compound; space group; case; functional; remark; result; lab value
CoGeIrSc; F-43m; at 20 GPa; WC; -; "average DOS within approximately ±0.2 eV of the Fermi level 0.327 states/eV per atom; average v_F 4.236 10⁵ m/s; near-E_F spin polarization 79.14 %; largest single-site spin moment (m_max) 0.889 Bohr magnetons"; -
AgAl5CuPt; P4mm; -; SCAN; -; average DOS within approximately ±0.2 eV of the Fermi level 0.282 states/eV per atom; -
Mn2Cd5Ga; Pbam; -; PBEsol; -; magnetization M 0.79 μ_B/atom; -
Fe4O5; Cmcm; -; HSE12s; not the ground state; cell volume per atom 9.9 Å³ per atom; volume 9.94 Å³/atom (diffraction)
Cr4BC; I422; -; MACE-MPA-0 (machine-learned potential); -; lowest q = 0 optical phonon frequency ν_opt (minus sign if imaginary) -276.1 cm-1; -
Al2Ga2N5Sc; I-4m2; Imm2 order with 0% unlike pairs; TASK; -; theoretical bandgap 3.58 eV; -
C4SiTaTi2; P3m1; -1.5% biaxial strain in the (10-10) plane; HISS; -; cell volume per atom 12.2 Å³ per atom; -
BiGe2LaO6; R-3; on the lattice of LaSn2BiO6; PBEsol; -; theoretical minimum direct band gap 1.298 eV; -
Ga6Hf10N; P-31m; -; PBEsol; -; cell volume per atom 17.7 Å³ per atom; -
Mo2Zr5; I4/mmm; -; HSE06; -; cell volume per atom 20.8 Å³ per atom; -
C3IrNP2Sr3; Pm; -; PBEsol; -; bulk modulus 32 GPa; -
Ti2SeS; P-3m1; -; MACE-MPA-0 (machine-learned potential); -; formation enthalpy -1.26 eV atom⁻¹; -
Ti2MoWPt2Al10; Fmm2; at 5 GPa; vdW-DF2; -; cell volume per atom 15.5 Å³ per atom; -
NiPtRuSi3; Pm; -; HISS; -; average DOS within approximately ±0.4 eV of the Fermi level 0.131 states/eV per atom; -
Zr3W3Ir2; Pmm2; -; r2SCAN; -; cell volume per atom 17.3 Å³ per atom; -
Cu3Al3SiSe8; P-4; -; PBEsol; -; hole conductivity effective mass (directional harmonic mean) 0.532 m0; -
Ag3FO4S; P-43m; -1.2% biaxial strain in the (001) plane; LDA; -; theoretical minimum direct band gap 1.680 eV; -
half-Heusler NbIrGe; F-43m; -; M06; -; theoretical minimum direct band gap 2.538 eV; -
AlNiZn2; P6_3/mmc; on the lattice of PtZn2Al; r2SCAN; -; theoretical bandgap 0.00 eV; -
LiLuTe2; R-3m; -; r2SCAN; -; theoretical minimum direct band gap 2.686 eV; -
4BS (O8Pb5S); -; -2% biaxial strain in the (001) plane; GW (G0W0 from PBE); -; theoretical bandgap 3.07 eV; -
PtV5; C2/m; -; OFR2; -; average DOS within approximately ±0.2 eV of the Fermi level 0.741 states/eV per atom; -
Ag2Br6Ir; R-3; on the lattice of Ag2IrCl6; HISS; -; average DOS within approximately ±0.2 eV of the Fermi level 0.653 states/eV per atom; -
S2Se2VZr; P-3m1; -; r2SCAN+rVV10; -; magnetization M 0.18 μ_B/atom; -
Pb2S3SeSn2; Cmmm; +1% uniaxial strain along [001]; HSE06; -; cell volume per atom 26.2 Å³ per atom; -
Al2N2TaTi3; P-3m1; -; r2SCAN; -; theoretical bandgap 0.00 eV; -
Sr8Sn3GeP8; P1; -; PET-OMat-S (machine-learned potential); -; bulk modulus 38 GPa; -
InPtSi; Pnma; -; r2SCAN; -; "density 10.48 g/cc; ⟨d_NN⟩ 2.588 Å; cell parameter a 7.215 Å; b-axis length 4.580 Å; lattice constant c 6.480 Å; average distance from the In site to its 16 nearest neighbors 3.226 Å"; -
Cu2InGaTe4; Pmm2; -; B1WC; doubtful: it includes the strain energy of another functional's geometry; energy relative to the I-42m ordering 3.431 meV atom⁻¹; -
Cu2GaTe4Zn; I-4; -; PBEsol; -; formation enthalpy -0.22 eV atom⁻¹; -
LaBi2; Cmce; -; r2SCAN; doubtful: it includes the strain energy of another functional's geometry; formation enthalpy -0.84 eV atom⁻¹; -
AgO6Ra2Re; Fm-3m; -; PBEsol; -; bulk modulus 103 GPa; -